Ti4NbGa3 in I4/mmm by PBEsol -> volume 16 Å³/atom
Sc2InGaO6 in R3, -0.75% axial strain in the [11-20] direction by r²SCAN -> mean strain normal to the load axis 0.256 %
fcc nickel by TPSS -> volume 10 Å³/atom [measured: volume 10.94 Å³/atom (293 K, diffraction)]
LaPdSi2 in Cmcm by r²SCAN -> calculated density 6.356 g/cm³, mean nearest-neighbor separation 2.645 Å, a 4.349 Å, b lattice parameter 17.08 Å, c-axis lattice parameter 4.242 Å, average distance from the Si site to the atoms in its nearest-neighbour shell 2.456 Å
KLiCdSe2 in C2/m by r2SCAN50+SOC -> computed band gap 4.7 eV
Au2Ag2Sn in C2/c by HSE06 -> formation enthalpy -0.1 eV per atom
Ba2IrPtSe6 in Fm-3m, at 4 GPa by r²SCAN -> average DOS within approximately ±0.2 eV of the Fermi level 1.043 states/eV per atom
Al2Ga2Sb3As in P3m1 by PET-OMat-S (machine-learned potential) -> G_Hill 29.43 GPa, Hill-averaged Young's modulus 73.61 GPa, C11 91.26 GPa, C12 33.08 GPa, C13 21.57 GPa, C33 107.8 GPa
Mg2Zr2NiPdIn2 in P-4m2 by SevenNet-l3i5 (machine-learned potential) -> formation enthalpy -0.3 eV per atom
Y3Fe3Sn in Cmcm by PBEsol+DMFT -> largest long-lived d-shell local moment in the paramagnetic state 0.715 Bohr magnetons, largest unscreened (instantaneous) d-shell local moment 1.914 Bohr magnetons, mass enhancement m*/m 1.707
C4H12F4O2Te2Sn2 in P-1 by r2SCAN+D3(BJ)+SOC -> computed lowest direct band-gap energy E_dir 3.667 eV
SrB6 (strontium hexaboride) in Pm-3m, uniaxially strained by -2.25% along [110], zero transverse strain by PBEsol -> elastic strain energy 5.034 meV atom⁻¹, uniaxial stress (+ tensile, − compressive) -6.959 GPa
Cd3CaO4 in Cmmm, +0.5% equibiaxial strain in (001) by optB88-vdW -> volume 14 Å³/atom
Y2CrRu2 in Immm by PBEsol -> lowest zone-center optical phonon frequency (negative if imaginary) 96.84 cm-1
Hf2TeSe6 in P-31m by PBEsol+SOC -> computed lowest direct band-gap energy E_dir 1.308 eV
NbCo3Ge2 in P63/mmc by MACE-MPA-0 (machine-learned potential) -> lowest zone-center optical phonon frequency (negative if imaginary) 73.16 cm-1
Al4Fe2IrRh in P4/mmm by N12 (remark: doubtful: it includes the strain energy of another functional's geometry) -> formation enthalpy -0.8 eV per atom
BaYLiTe3 in P21/m, same cell size and shape as BaYLiSe3 by r²SCAN -> mh* (harmonic average over directions) 0.487 m_e
SbGaSeTe2 in R3m by MACE-MPA-0 (machine-learned potential) (remark: doubtful: it includes the strain energy of another functional's geometry) -> formation enthalpy -0.2 eV per atom
FeRh2Al in P4/mmm, uud spin arrangement by GAM -> average DOS within approximately ±0.4 eV of the Fermi level 0.826 states/eV per atom, spin polarisation of the electronic states near the Fermi level -25.63 %, highest spin moment of any atom 3.415 Bohr magnetons, energy referenced to the calculation started from parallel spins 125.5 meV per Fe atom
Ag2O (silver oxide) in Pnma by PBEsol -> R(589 nm) 34.69 %, refractive index at 589 nm 2.891, imaginary refractive index (589 nm) 1.601, refractive index at 193 nm 1.412, imaginary refractive index (193 nm) 1.305 [measured: Ag2O (Pn-3m): refractive index 2.7]
C14H4S12 in P-1, -2% equibiaxial strain in (001) by LDA -> effective mass of electrons 2.49 m_e
CuPt2AgAl4 in Pmmm by PBEsol -> volume 14 Å³/atom
GdCdAsO in P4/nmm, (001) plane strained biaxially by -2.4%, remaining dimensions unchanged by HLE17 -> magnetic moment 1.8 μB/atom
Sb5Ga3N4As4 in R3m by r²SCAN -> formation enthalpy 0.3 eV per atom
NaLuTe2 in P63/mmc by r2SCAN+SOC -> mh* (harmonic average over directions) 0.300 m_e
RhSn2 in Pnma by MACE-MPA-0 (machine-learned potential) -> formation enthalpy -0.3 eV per atom
COS (carbonyl sulfide) in R3m, P = 8 GPa by HSE06+D3 -> a 5.311 Å, c-axis lattice parameter 5.435 Å, calculated density 2.254 g/cm³, mean nearest-neighbor separation 1.285 Å, smallest first-neighbour distance of sulfur 1.534 Å, largest S–ligand distance in the first coordination shell 1.534 Å [measured: COS (F0_2, R3m) at ambient pressure: a = 6.21, c = 5.87 Å (below 135 K)]
C14H8Hg2I4S6 in P-1, +2.25% biaxial strain in the (001) plane by r2SCAN+D3(BJ) (remark: doubtful) -> mh* (harmonic average over directions) 2.113 m_e
Sc2Sb in P4/nmm by HSE03 -> average DOS within approximately ±0.2 eV of the Fermi level 0.660 states/eV per atom
Pb2CdSnTe4 in R3m by HSE06 -> computed band gap 0.4 eV
Rb2ZnS2 in Ibam by r2SCAN0 -> computed band gap 4.6 eV